DFT results

Cr3PtN in Pm-3m; MS-B86bl (remark: not the ground state; doubtful); DOS within ~0.4 eV of EF 1.218 states/eV per atom
tetragonal PtTa2 in I4/mmm; DFT-PBEsol; elastic stiffness coefficient c44 84.29 GPa
tetragonal Zn2GeSiN4 in I-42m; DFT-HSE06; calculated bandgap 3.23 eV
cubic SnIrHf in F-43m; DFT-HSE06; DOS within ~0.2 eV of EF 0.951 states/eV per atom; mean carrier speed at the Fermi energy 3.570 10⁵ m/s
Ti2NiAu in P4mm; DFT-PBEsol; DOS within ~0.2 eV of EF 0.763 states/eV per atom; mean carrier speed at the Fermi energy 2.883 10⁵ m/s; Voigt–Reuss–Hill shear modulus 65.80 GPa; isotropic Young's modulus in the Voigt–Reuss–Hill (VRH) scheme 173.8 GPa; elastic stiffness coefficient c11 209.7 GPa; elastic stiffness coefficient c12 135.2 GPa
hexagonal CuAgS in P6_3/mmc; DFT-HSE06; average volume per atom 16.8 Å³ per atom [expt.: CuAgS (Pmc21): volume = 17.58 Å³/atom (13 K, diffraction)]
MgNi2O3 in C2/m; PBEsol+DMFT; largest persistent d-electron local moment in the paramagnet 1.878 μ_B; largest instantaneous d-shell magnetic moment 1.908 μ_B
hexagonal ScRbO2 in P6_3/mmc, under an applied pressure of 3 GPa; PET-OMAD-S (machine-learned potential) (remark: without LO-TO splitting); top zone-centre optical mode 608 cm^-1